MACE-MPA-0 (machine-learned potential) predicts that Si in I4/mmm (initial space group: Immm) has an energy relative to the diamond structure of 464.8 meV/atom.
Experimentally, unstrained Ni2P (Fe2P type, P-62m) has a = 5.857 Å (XRD). Experimentally, unstrained Ni2P (P-62m) has a density of 7.33 g/cm³ (300 K). GGA-PBE gives Ni2P in P-62m (-1.2% uniaxial strain along [0001]) a lattice constant a of 5.908 Å, a lattice constant c of 3.323 Å, a density of 7.357 g/cm³, a mean distance to the nearest neighbour of 2.264 Å, a shortest distance from Ni to its first shell of neighbours of 2.213 Å and a longest distance from Ni to its first shell of neighbours of 2.652 Å.
PBE+D3(BJ) predicts that ordered Al0.5In0.5CuO2 in P-3m1 (-2.4% (0001) biaxial strain) has an energy relative to the unstrained cell of 10.05 meV/atom and a mean in-plane stress, positive in tension of -5.837 GPa.
PET-OMat-S (machine-learned potential) predicts that B2NP in P3m1 has a shear modulus (Hill average) of 178.7 GPa, a Young's modulus (Hill average) of 417.5 GPa, an elastic constant C11 of 423.6 GPa, an elastic constant C12 of 78.51 GPa, an elastic constant C13 of 75.19 GPa and an elastic constant C33 of 604.2 GPa.
rVV10 gives SnTiS2Se2 in P3m1 (-0.5% (0001) biaxial strain) a lowest optical phonon at the zone centre (negative if imaginary) of 25.23 cm⁻¹.
PBEsol+D3 gives Si2GeO6 in C222 (at 7.5 GPa) a calculated smallest direct gap of 4.885 eV.
Experimentally, unstrained InGaO3 (β-Ga2O3 type, C2/m) has a band gap of 3.3 eV (approximate). GW (G0W0@PBE) predicts that InGaO3 II (-4.5% (11-20) biaxial strain) has a calculated band gap of 3.41 eV.
PBE+D3 gives In2GaAlO6 in P-6m2 (+1.6% uniaxial strain along [0001]) a calculated smallest direct gap of 2.132 eV.
vdW-DF predicts that VMoGeSi3 in Amm2 has a density of states within about 0.2 eV of the Fermi level of 0.390 states/eV per atom.
PET-MAD-S 1.6 (machine-learned potential) predicts that In2Ga3AuSb6 in P3m1 has an energy of formation of -0.14 eV per atom.
rev-vdW-DF2 gives Ba2ScNbO6 in P4/mmm a calculated smallest direct gap of 0.717 eV.
optB88-vdW gives ZrMoO5 in I4mm (at 5 GPa) a volume of 18.9 Å³ per atom.
optB88-vdW predicts that B2 TaRu has a density of states within about 0.2 eV of the Fermi level of 1.581 states/eV per atom and a mean Fermi velocity of 3.418 10⁵ m/s.
RPBE predicts that Hf3Co3Ge2Si in P-6 (remark: doubtful: it includes the strain energy of another functional's geometry) has an energy of formation of -0.62 eV per atom.
In the lab, TiCr2 (P63/mmc) shows a volume of 14.05 Å³/atom (diffraction). SevenNet-0 (machine-learned potential) predicts that C14 Laves phase TiCr2 has a volume of 13.4 Å³ per atom.
GGA-PBEsol predicts that a sheet of TaWSe4 has a mean distance to the nearest neighbour of 2.542 Å, a height between the outermost atoms of 3.385 Å, a lattice constant a of 3.354 Å, a lattice constant b of 5.813 Å and a mean distance from the Se site to its 3 nearest neighbours of 2.555 Å.